Simulation summary

| Crystal | Space group | Case | Theory | Remark | Mean atomic volume [Å^3/atom] | experiment |
|---|---|---|---|---|---|---|
| L12 Cu₃Fe | - | - | DFT (PBE) | not the ground state | 12.2 | - |
| Ta₆CN₂ | P312, No. 149 | - | r2SCAN meta-GGA | - | 13.5 | - |
| bcc tantalum | - | pressurized to 4.5 GPa | DFT (PBEsol) | - | 17.3 | Ta (Im-3m) at ambient pressure: volume = 18.01 Å³/atom (diffraction) |
| ordered Na₀.₂₅Li₀.₇₅H | Pmmm, No. 47 | under biaxial strain of -0.75% in the (100) plane | SevenNet-0+D3(BJ) (machine-learned potential) | - | 8.5 | - |